First-principles data

DFT-PBEsol predicts that 2H-gold (uniaxially strained by +0.5% along [11-20]) has a volume of 17.1 Å³ per atom. As measured, unstrained Au (P63/mmc) has a volume of 17.77 Å³/atom (diffraction).
hybrid DFT (HSE06) gives Cs2AuScH6 [Cm] a volume of 22.9 Å³ per atom.
hybrid DFT (HSE06) gives tetragonal Pt2NiPdSi2 [P-4m2, tetragonal] a volume of 13.5 Å³ per atom.
DFT (LDA) gives trigonal In2SnSTe2 [P3m1, trigonal] a volume of 26.7 Å³ per atom.
hybrid DFT (HSE06) gives orthorhombic Ca2Pt5AuAl4 [Cmmm, orthorhombic] a volume of 17.9 Å³ per atom.
vdW-DF-C09 predicts that KTaO3 [Pm-3m] (+1.2% uniaxial strain along [001]) has a volume of 12.8 Å³ per atom. In experiments on unstrained KTaO3 (Pm-3m), the volume is 12.69 Å³/atom (298 K, diffraction).
hybrid DFT (HSE06) predicts that hexagonal LaPtZn [P63/mmc, hexagonal] has a volume of 22.5 Å³ per atom.
MACE-MPA-0 (machine-learned potential) gives SnSiO4 [I-4] (+4.5% biaxial strain in the (001) plane) a volume of 19.4 Å³ per atom.
BLYP gives B2 NiMn [Pm-3m] a volume of 13.0 Å³ per atom. When it is measured, the volume is 13.23 Å³/atom (diffraction).
vdW-DF3-opt1 gives B1 magnesium telluride a volume of 25.8 Å³ per atom. Experimentally, MgTe (P63mc) has a volume of 32.42 Å³/atom (diffraction).
DFT (r2SCAN) predicts that orthorhombic IrGe [Pnma, orthorhombic] has a volume of 15.6 Å³ per atom. Measurements on it find a volume of 15.37 Å³/atom (diffraction).
r2SCAN+rVV10 predicts that tetragonal NiPtAl4 [P4/mmm, tetragonal] has a volume of 16.0 Å³ per atom.
hybrid DFT (HSE06) predicts that cubic Mg3GeO [Pm-3m, cubic] has a volume of 14.8 Å³ per atom.
DFT (r2SCAN) predicts that rhombohedral Pb2SeTe [R-3m, rhombohedral] (-3% isotropic strain within the (0001) plane) has a volume of 31.1 Å³ per atom.
SevenNet-0 (machine-learned potential) predicts that hexagonal Li6AgAuO2 [P-6m2, hexagonal] has a volume of 14.5 Å³ per atom.
DFT (r2SCAN) predicts that MgGa2Te4 [P-42m] has a volume of 32.5 Å³ per atom.
DFT (LDA) predicts that monoclinic Sn4Te3S2Se3 [Cm, monoclinic] has a volume of 26.0 Å³ per atom.
Stillinger-Weber (force field) gives monoclinic Cd3ZnS3Te [Pm, monoclinic] (-1% isotropic strain within the (010) plane) a volume of 25.3 Å³ per atom.
DFT-PBEsol predicts that trigonal TaNb2SiC4 [P3m1, trigonal] has a volume of 13.0 Å³ per atom.
DFT-PBEsol predicts that cubic tungsten dioxide [Fm-3m, cubic] (+1% isotropic strain within the (001) plane) has a volume of 9.7 Å³ per atom. In the lab, unstrained WO2 (P21/c) shows a volume of 11.09 Å³/atom (diffraction).
mBEEF predicts that tetragonal HfRhNiZn [I-4m2, tetragonal] has a volume of 14.2 Å³ per atom.
GFN1-xTB (tight binding) predicts that monoclinic Mo3SSe4Te [Cm, monoclinic] (remark: doubtful: it relaxed to a cell whose proportions differ from the given one's by over 8%) has a volume of 19.6 Å³ per atom.
DFT (r2SCAN) gives tetragonal TiNi6Cd [P4/mmm, tetragonal] a volume of 12.0 Å³ per atom.
DFT (LDA) gives tetragonal Cu2AlGaSe4 [I-4, tetragonal] a volume of 21.0 Å³ per atom.